Crystal, Space group, Case, Theory, Remark, Result, lab value
B1 strontium monoxide, -, -0.5% [110] uniaxial strain, DD-PBE0, -, theoretical band-gap energy 5.54 eV, unstrained SrO (Fm-3m): band gap = 5.7 eV
La2LuZr3Ga4, C222, -, DFT-PBEsol, -, average distance from Zr to its 8 nearest neighbors 2.953 Å, -
Cd3ZnS4, P-43m, -, r2SCANh, -, theoretical band-gap energy 2.34 eV, -
SrPb2O2I2, C2/m, +3% (001) biaxial strain, r2SCAN+rVV10, -, maximum first-shell I–neighbour separation r_max 3.250 Å; strain perpendicular to the (001) plane -2.607 %, -
diboron triselenide (B2Se3), Cmc21, -, MACE-MPA-0 (machine-learned potential), -, E_form -0.02 eV/atom, -
Al3NPAs, P3m1, -1% uniaxial strain along [1-100], r2SCAN+D4, -, strain energy 0.584 meV atom⁻¹; axial stress under uniaxial loading (tensile positive) -1.150 GPa, -
Mg3Zn2, Immm, -, HSEsol, -, average volume per atom 19.2 A^3/atom, -
MgLu2O4, Fd-3m, -, DFT-PBEsol, -, static relative permittivity 13.6, -
CsScBiH, P3m1, -, DFT-PBEsol, without LO-TO splitting, ω_max(Γ) 1334 cm^-1, -
Fe3Ga, Immm, +1% uniaxial strain along [010], DFT-r2SCAN, -, average volume per atom 12.3 A^3/atom, unstrained Fe3Ga (Pm-3m): volume = 12.45 Å³/atom (diffraction)
LiPtH, P4/mmm, -, DFT-PBEsol, -, lowest ω_opt(Γ) (< 0 if imaginary) 207.1 cm^-1, -
W2Cu, Fmmm, -, DFT (LDA), -, theoretical band-gap energy 0.00 eV, -